Computed values

crystal & space group & system & theory & remark & result & measured \\
\hline
monoclinic Br1 Cl6 K1 & C2/m, no. 12 & - & PBEsol & doubtful & CBM effective mass 0.53 mₑ & - \\
Ba2OTe & P4/nmm & - & PBEsol & - & mean atomic volume 30.9 Å^3/atom & volume = 31.49 Å³/atom (200 K, diffraction) \\
Y2FeCoGe4 & C2 & C2 order & HSE06 & - & calculated band gap 0.00 eV & - \\
Y2Re2CSi2 & C2/m & at 3 GPa & r2SCAN & - & mean atomic volume 16.8 Å^3/atom & - \\